First-principles data

| compound | space group | system | functional | result | observed |
|---|---|---|---|---|---|
| orthorhombic perovskite lanthanum manganite | - | - | PBE+U | lattice parameter a 5.891 angstrom; unit-cell parameter b 7.764 angstrom; unit-cell edge length c 5.574 angstrom | a = 5.679, b = 7.703, c = 5.541 Å (diffraction, on the paper's own axes) |
| pyrochlore lutetium titanate | - | - | DFT-PBEsol | lattice parameter a 9.918 angstrom; crystallographic density Dx 7.593 g cm⁻³; avg. NN distance rNN 1.999 angstrom; shortest Lu–neighbor distance in the first coordination shell 2.147 angstrom; maximum distance from Lu to its first-shell neighbors 2.402 angstrom | a = 10.019 Å (cubic pyrochlore), density = 7290 kg/m³ |
| GeSiO4 | I41md | -0.5% uniaxial strain along [110] | DFT-PBEsol | lattice parameter a 6.088 angstrom; unit-cell edge length c 5.580 angstrom; crystallographic density Dx 5.290 g cm⁻³; avg. NN distance rNN 1.791 angstrom; shortest Si–neighbor distance in the first coordination shell 1.767 angstrom; maximum distance from Si to its first-shell neighbors 1.857 angstrom | - |
| V₄Ni₃P₈ | P4̄m2, tetragonal | - | DFT-PBE | lattice parameter a 3.425 angstrom; unit-cell edge length c 16.39 angstrom | - |
| In₄SbBi₃ | Amm2, orthorhombic | under uniaxial strain of -0.8% in the [010] direction | DFT-PBEsol | lattice parameter a 4.853 angstrom; unit-cell parameter b 9.740 angstrom; unit-cell edge length c 9.759 angstrom; crystallographic density Dx 8.696 g cm⁻³; avg. NN distance rNN 3.070 angstrom; shortest Sb–neighbor distance in the first coordination shell 3.022 angstrom | - |
| thorium oxytelluride (ThOTe) | P4/nmm, tetragonal | - | DFT-PBEsol | lattice parameter a 4.100 angstrom; unit-cell edge length c 7.501 angstrom; crystallographic density Dx 9.893 g cm⁻³; avg. NN distance rNN 2.693 angstrom | a = 4.12, c = 7.56 Å (PbFCl type, X-ray diffraction), density = 9.72 g/cm³ (PbFCl type, X-ray density, X-ray diffraction) |
| Na₄MgTe₂Cl₂ | I4/mmm, tetragonal | under uniaxial strain of -2.25% in the [110] direction | DFT-PBE | lattice parameter a 5.836 angstrom; unit-cell edge length c 13.84 angstrom; crystallographic density Dx 3.117 g cm⁻³; avg. NN distance rNN 2.786 angstrom; shortest Cl–neighbor distance in the first coordination shell 2.602 angstrom; mean ε_trans 0.721 % | - |
| MgCdCu₂O₄ | P4mm, tetragonal | P = 7.5 GPa | r2SCAN+rVV10 | lattice parameter a 3.829 angstrom; unit-cell edge length c 6.030 angstrom; crystallographic density Dx 6.157 g cm⁻³; avg. NN distance rNN 1.967 angstrom; shortest Mg–neighbor distance in the first coordination shell 1.920 angstrom; maximum distance from Mg to its first-shell neighbors 1.920 angstrom | - |
| CrPt₂CoO₄ | C2/m, monoclinic | (001) biaxial strain, ε = +0.75% | DFT-PBEsol | lattice parameter a 12.22 angstrom; unit-cell parameter b 2.877 angstrom; unit-cell edge length c 4.853 angstrom; crystallographic density Dx 11.12 g cm⁻³; avg. NN distance rNN 1.940 angstrom; shortest O–neighbor distance in the first coordination shell 1.914 angstrom | - |
| calcite-type gallium borate | - | (0001) biaxial strain, ε = +2.4% | DFT (r2SCAN) | lattice parameter a 4.692 angstrom; unit-cell edge length c 13.96 angstrom; crystallographic density Dx 4.811 g cm⁻³; avg. NN distance rNN 1.517 angstrom; shortest Ga–neighbor distance in the first coordination shell 2.025 angstrom; maximum distance from Ga to its first-shell neighbors 2.025 angstrom | unstrained GaBO3 (R-3c): a = 4.571, c = 14.192 Å (single crystal, 293 K, single-crystal X-ray diffraction) |
| SnGe₄Si₇ | Cm, monoclinic | - | DFT (r2SCAN) | lattice parameter a 14.73 angstrom; unit-cell parameter b 3.946 angstrom; unit-cell edge length c 9.462 angstrom; crystallographic density Dx 3.807 g cm⁻³; avg. NN distance rNN 2.391 angstrom; lattice angle β of the conventional cell 106.1 deg | - |
| aluminum phosphide (AlP) | P6₃/mmc, hexagonal | P = 3 GPa | rev-vdW-DF2 | lattice parameter a 3.918 angstrom; unit-cell edge length c 6.448 angstrom; crystallographic density Dx 2.245 g cm⁻³; avg. NN distance rNN 2.262 angstrom; Al-site bond length averaged over the 3 nearest neighbours 2.262 angstrom | AlP (cubic, F-43m) at ambient pressure: density = 2.4 g/cm³ (300 K) |
| GeHf2O6 | C222 | - | DFT-PBEsol | lattice parameter a 5.994 angstrom; unit-cell parameter b 10.05 angstrom; unit-cell edge length c 6.480 angstrom; crystallographic density Dx 4.472 g cm⁻³; avg. NN distance rNN 1.826 angstrom | - |
| CrCS | Pmn2₁, orthorhombic | (001) biaxial strain, ε = +1.6% | DFT-PBEsol | lattice parameter a 2.936 angstrom; unit-cell parameter b 5.307 angstrom; unit-cell edge length c 4.236 angstrom; crystallographic density Dx 4.835 g cm⁻³; avg. NN distance rNN 1.803 angstrom; shortest S–neighbor distance in the first coordination shell 1.720 angstrom | - |
| LaYAl₂O₆ | I4̄2m, tetragonal | - | DFT-PBEsol | lattice parameter a 5.257 angstrom; unit-cell edge length c 7.538 angstrom; crystallographic density Dx 6.022 g cm⁻³; avg. NN distance rNN 1.993 angstrom; shortest Y–neighbor distance in the first coordination shell 2.328 angstrom; maximum distance from Y to its first-shell neighbors 2.629 angstrom | - |
| tetradymite-type Sb₂SeTe₂ | R3̄m, rhombohedral | - | PBE+D3(BJ) | lattice parameter a 4.188 angstrom; unit-cell edge length c 29.31 angstrom; crystallographic density Dx 6.463 g cm⁻³; avg. NN distance rNN 2.987 angstrom | a = 4.188, c = 29.937 Å (tetradymite type) |
| AgCu₂FeF₇ | C2/c, monoclinic | - | PBE+U | lattice parameter a 12.72 angstrom; unit-cell parameter b 7.790 angstrom; unit-cell edge length c 6.949 angstrom; lattice angle β of the conventional cell 121.3 deg | - |
| La5Si5I3 | C2/m | -3% biaxial strain in the (001) plane | DFT-PBEsol | lattice parameter a 23.12 angstrom; unit-cell parameter b 4.072 angstrom; unit-cell edge length c 16.08 angstrom; crystallographic density Dx 5.679 g cm⁻³; avg. NN distance rNN 2.831 angstrom; shortest Si–neighbor distance in the first coordination shell 2.349 angstrom | - |
| ordered Mg₀.₂₅Zn₀.₇₅Se | P3m1, trigonal | (0001) biaxial strain, ε = +4.5% | DFT-PBE | lattice parameter a 4.275 angstrom; unit-cell edge length c 13.07 angstrom; crystallographic density Dx 4.307 g cm⁻³; avg. NN distance rNN 2.512 angstrom; shortest Se–neighbor distance in the first coordination shell 2.482 angstrom; maximum distance from Se to its first-shell neighbors 2.603 angstrom | - |
| lanthanum scandate (LaScO₃) | R3̄c, rhombohedral | - | DFT (LDA) | lattice parameter a 5.698 angstrom; unit-cell edge length c 13.59 angstrom; crystallographic density Dx 6.046 g cm⁻³; avg. NN distance rNN 2.117 angstrom; shortest La–neighbor distance in the first coordination shell 2.333 angstrom; maximum distance from La to its first-shell neighbors 2.333 angstrom | LaScO3 (perovskite, Pnma): density = 5.786 g/cm³ (from unit-cell volume) |
| HfMoN₂ | P4/mmm, tetragonal | - | DFT-PBEsol | lattice parameter a 3.103 angstrom; unit-cell edge length c 4.410 angstrom; crystallographic density Dx 11.83 g cm⁻³; avg. NN distance rNN 2.194 angstrom | - |
| ordered InAs₀.₅Sb₀.₅ | P3m1, trigonal | - | DFT (r2SCAN) | lattice parameter a 4.470 angstrom; unit-cell edge length c 7.363 angstrom; crystallographic density Dx 5.557 g cm⁻³; avg. NN distance rNN 2.700 angstrom; shortest As–neighbor distance in the first coordination shell 2.654 angstrom; maximum distance from As to its first-shell neighbors 2.706 angstrom | - |
| Co₂Ni₂GeSi₃ | Pm, monoclinic | under uniaxial strain of +1% in the [001] direction | DFT-PBEsol | lattice parameter a 5.223 angstrom; unit-cell parameter b 3.131 angstrom; unit-cell edge length c 5.845 angstrom; crystallographic density Dx 6.812 g cm⁻³; avg. NN distance rNN 2.273 angstrom; shortest Si–neighbor distance in the first coordination shell 2.240 angstrom | - |
| RhCo | R3̄m, rhombohedral | - | DFT-PBE | lattice parameter a 2.648 angstrom; unit-cell edge length c 12.74 angstrom; crystallographic density Dx 10.42 g cm⁻³; avg. NN distance rNN 2.616 angstrom; shortest Rh–neighbor distance in the first coordination shell 2.616 angstrom; maximum distance from Rh to its first-shell neighbors 2.648 angstrom | - |
| PtNiSi₂ | Pmc2₁, orthorhombic | P = 5 GPa | DFT-PBEsol | lattice parameter a 3.419 angstrom; unit-cell parameter b 5.731 angstrom; unit-cell edge length c 5.306 angstrom; crystallographic density Dx 9.901 g cm⁻³; avg. NN distance rNN 2.300 angstrom; shortest Si–neighbor distance in the first coordination shell 2.274 angstrom | - |
| anatase TiO2 | I41/amd | -1.5% uniaxial strain along [001] | DFT-PBE | lattice parameter a 3.820 angstrom; unit-cell edge length c 9.566 angstrom; crystallographic density Dx 3.801 g cm⁻³; avg. NN distance rNN 1.951 angstrom; shortest Ti–neighbor distance in the first coordination shell 1.951 angstrom; maximum distance from Ti to its first-shell neighbors 1.993 angstrom | unstrained TiO2 (anatase, I41/amd): a = 3.785, c = 9.514 Å, density = 3.9 g/cm³ |
| GeAs₂S₂Te₂ | I4̄m2, tetragonal | - | DFT (r2SCAN) | lattice parameter a 5.484 angstrom; unit-cell edge length c 11.43 angstrom; crystallographic density Dx 5.234 g cm⁻³; avg. NN distance rNN 2.685 angstrom | - |
| In₅N₂P₂As | I4̄m2, tetragonal | - | DFT-PBEsol | lattice parameter a 3.944 angstrom; unit-cell edge length c 27.59 angstrom; crystallographic density Dx 5.719 g cm⁻³; avg. NN distance rNN 2.357 angstrom | - |
| MoReS4 | - | sheet | DFT (LDA) | lattice parameter a 3.061 angstrom; unit-cell parameter b 5.412 angstrom; avg. NN distance rNN 2.365 angstrom; height difference Δz between the highest and lowest atoms 3.288 angstrom; shortest Mo–neighbor distance in the first coordination shell 2.380 angstrom; maximum distance from Mo to its first-shell neighbors 2.425 angstrom | - |
| VMoS₂Se₂ | P3m1, trigonal | (0001) biaxial strain, ε = +0.75% | PBE+D3(BJ) | lattice parameter a 3.238 angstrom; unit-cell edge length c 12.09 angstrom; crystallographic density Dx 5.579 g cm⁻³; avg. NN distance rNN 2.421 angstrom; shortest V–neighbor distance in the first coordination shell 2.345 angstrom; maximum distance from V to its first-shell neighbors 2.493 angstrom | - |
| gallium antimonide (GaSb) | - | - | DFT-PBE | lattice parameter a 6.218 angstrom; crystallographic density Dx 5.291 g cm⁻³; avg. NN distance rNN 2.692 angstrom | a = 6.095 Å (zincblende, 77 K), density = 5.62 g/cm³ (zincblende) |
| Hf₂AuCuSi₄ | P4̄m2, tetragonal | (110) biaxial strain, ε = -0.8% | DFT-PBEsol | lattice parameter a 3.705 angstrom; unit-cell edge length c 8.961 angstrom; crystallographic density Dx 9.851 g cm⁻³; avg. NN distance rNN 2.593 angstrom; shortest Hf–neighbor distance in the first coordination shell 2.695 angstrom; maximum distance from Hf to its first-shell neighbors 3.056 angstrom | - |